Task: estimate the LAK result for Mg2SiGeO6 (space group R3).
Answer: calculated direct band gap 5.553 eV

Task: estimate the PBEsol result for theta-Al₂O₃ (shear strain of +3% between the [010] and [100] directions).
Answer: calculated band gap Eg 4.68 eV
In experiments on unstrained Al2O3 (θ, C2/m), the band gap is 7.4 eV.

Q: What does PBEsol give for Li3Bi (space group P63/mmc)?
A: The softest optical mode frequency at q = 0 (negative if unstable) is 38.08 cm^-1.

Q: What does GLLB-SC give for tetragonal BaSrHf₂O₆ (space group P4/mmm) (-2% biaxial strain parallel to (001))?
A: The electron effective mass is 0.55 m_e.

Task: estimate the PBE result for monoclinic Nb₃VB₄ (space group Pm).
Answer: crystal density 7.081 g cm⁻³, mean nearest-neighbour distance 2.106 Å, a-axis lattice constant 4.618 Å, lattice parameter b 3.128 Å, c 6.054 Å and lattice angle β of the conventional cell 90.78 °

Q: What does PBEsol give for hexagonal YGaO₃ (space group P6₃cm)?
A: The elastic constant C44 is 102.3 GPa, the ν_VRH is 0.303, the longitudinal wave speed cL in a polycrystal is 6.941 km s⁻¹, the aggregate shear-wave velocity VS is 3.687 km s⁻¹ and the Debye temperature from elastic constants is 532.8 K.

Task: estimate the MEAM (force field) result for B2 PtAl.
Answer: mean atomic volume 14.0 Å³ per atom

Task: estimate the PET-OMAD-S+D3(BJ) (machine-learned potential) result for trigonal Mo₂SeTe₃ (space group P3m1) (-0.75% biaxial strain parallel to (0001)).
Answer: energy difference ΔE with respect to the unstrained lattice 1.429 meV/atom and average in-plane normal stress (+ tensile, − compressive) -1.423 GPa

Q: What does rev-vdW-DF2 give for LiAuTaBr6 (space group R3) (on the lattice of LiAuTaCl6)?
A: The density of electronic states g(E) within roughly 0.2 eV on either side of the Fermi level is 0.600 states/eV per atom.

Q: What does PBE+D3 give for rhombohedral B₂Al₅P₂As₅ (space group R3m)?
A: The hole effective mass (harmonic mean over directions) is 0.253 m_e.

Q: What does PBE give for tetragonal CoRuSn₄ (space group P4/mmm)?
A: The calculated band gap Eg is 0.00 eV.

Q: What does r²SCAN+D3(BJ) give for monoclinic Sb₂S₃ (space group C2/m) (+1.5% biaxial strain parallel to (001))?
A: The mean atomic volume is 25.8 Å³ per atom.
Experiment gives unstrained Sb2S3 (Pnma) a volume of 24.37 Å³/atom (diffraction).

Q: What does PBEsol give for rhombohedral GeSi₃ (space group R3m) (-1.5% biaxial strain parallel to (0001)) (remark: without LO-TO splitting)?
A: The highest Γ-point phonon frequency is 504 cm^-1.
In the lab, Si0.75Ge0.25 (diamond-type random alloy, Fd-3m) shows a highest zone-centre phonon of 502 cm⁻¹ (film, 300 K, Raman scattering).

Task: estimate the PBE result for cubic RuGe (space group P2₁3) (same cell size and shape as CoGe).
Answer: calculated direct band gap 0.256 eV
Experimentally, unstrained RuGe (B20 cubic, P213) has a band gap of 0.15 eV (ceramic, electrical resistivity).

Q: What does MACE-MPA-0 (machine-learned potential) give for VB2 (space group P63/mmc)?
A: The Hill shear modulus is 195.4 GPa, the aggregate Young's modulus Y (VRH) is 485.1 GPa, the elastic constant C11 is 555.2 GPa, the elastic constant C12 is 177.1 GPa, the elastic constant C13 is 184.7 GPa and the elastic constant C33 is 615.9 GPa.
In the lab, VB2 (P6/mmm) shows a Young's modulus of 510 GPa.

Q: What does PBE give for TiSi2O6 (space group C2)?
A: The mean atomic volume is 15.4 Å³ per atom.